DFT results

1. CsRbMg2F6 (space group P-6m2): PET-MAD-S 1.6+D3(BJ) (machine-learned potential) volume 16.4 Å³ per atom
2. Sn5Si7 (space group Cm), +2% biaxial strain in the (001) plane: r²SCAN volume 26.6 Å³ per atom
3. monoclinic HfO6Zr2 (space group C2, monoclinic), -1.2% uniaxial strain along [100]: PET-OMat-S (machine-learned potential) volume 25.3 Å³ per atom
4. hexagonal AgAu2Sn (space group P-6m2, hexagonal): SevenNet-l3i5 (machine-learned potential) lowest optical phonon at the zone centre (negative if imaginary) 34.26 cm⁻¹
5. monoclinic PtS4Sn (space group P2/m, monoclinic), +1% biaxial strain in the (100) plane, other dimensions held: PET-OMat-S+D3(BJ) (machine-learned potential) energy relative to the unstrained cell 2.635 meV/atom, mean in-plane stress, positive in tension 2.057 GPa
6. trigonal SSeZn2 (space group P3m1, trigonal), +2% uniaxial strain along [11-20], other dimensions held: GGA-PBEsol static permittivity 9.8
7. CuInW2O8 (space group P2): PBE+U (remark: doubtful) mean electron mass 2.41 electron masses
8. tetragonal AlW2 (space group P42/mnm, tetragonal): r²SCAN volume 15.2 Å³ per atom
9. cubic O6PbSr2Ti (space group Fm-3m, cubic): LAK hole mass (harmonic mean over directions) 1.215 m_e
10. hexagonal Mo2Se8VW (space group P-6m2, hexagonal), +0.5% biaxial strain in the (0001) plane: PBE+D3(BJ) density of states within about 0.4 eV of the Fermi level 0.169 states/eV per atom, spin polarisation near the Fermi level -23.15 %, largest spin moment on one atom 0.802 μB
11. InAs (space group P63/mmc), at 4 GPa: GGA-PBEsol lattice constant a 3.876 Å, lattice constant c 6.700 Å, density 7.228 g/cm³, mean distance to the nearest neighbour 2.795 Å, mean distance from the In site to its 6 nearest neighbours 2.795 Å [observed: InAs (zincblende, F-43m) at ambient pressure: density 5.67 g/cm³ (300 K)]
12. BN (space group P-6m2): r2SCAN+rVV10 volume 8.7 Å³ per atom [observed: BN (F-43m): volume 5.91 Å³/atom (diffraction)]
13. rhombohedral CdO6PtSr3 (space group R-3c, rhombohedral), on the lattice of Sr3MgPtO6: HSE06@PBE calculated smallest direct gap 4.064 eV
14. monoclinic InN4Sc2Y (space group P2/m, monoclinic): GGA-PBEsol hole mass (harmonic mean over directions) 0.383 m_e
15. GaSn3 (space group Fm-3m), at 3 GPa: TPSS calculated band gap 0.00 eV
16. rhombohedral SSe3Sr4 (space group R-3m, rhombohedral), +1% uniaxial strain along [11-20]: mBJ calculated band gap 3.22 eV
17. La2Co2O3Se2 (space group I4/mmm), no spin: GGA-PBEsol volume 14.9 Å³ per atom [observed: La2Co2O3Se2 (I4/mmm): volume 16.84 Å³/atom (300 K, diffraction)]
18. cubic Al3GaN4 (space group Pm-3m, cubic): GGA-PBEsol lowest optical phonon at the zone centre (negative if imaginary) 226.6 cm⁻¹, mean electronic relative permittivity 5.788, long-wavelength refractive index (mean over directions) 2.406, birefringence (extraordinary less ordinary index) 0.000
19. monoclinic Pt4SSeTe6 (space group Pm, monoclinic): PET-MAD-S 1.6 (machine-learned potential) (remark: doubtful: it includes the strain energy of another functional's geometry) energy of formation -0.32 eV per atom
20. hexagonal GaLiSe2 (space group P-6m2, hexagonal): LAK calculated band gap 0.00 eV [observed: GaLiSe2 (Pna21): band gap 3.34 eV (single crystal, 298 K)]
21. tetragonal F4MgZn (space group P-421m, tetragonal), +2% biaxial strain in the (001) plane: SevenNet-0+D3(BJ) (machine-learned potential) volume 11.8 Å³ per atom
22. orthorhombic F4FeKNa (space group Amm2, orthorhombic): SevenNet-l3i5 (machine-learned potential) volume 15.7 Å³ per atom
23. spinel MgO4Rh2: HSE06@PBE calculated band gap 2.93 eV
24. trigonal CdHg3Mg2O6 (space group P3m1, trigonal): PET-OMat-S (machine-learned potential) lowest optical phonon at the zone centre (negative if imaginary) -114.3 cm⁻¹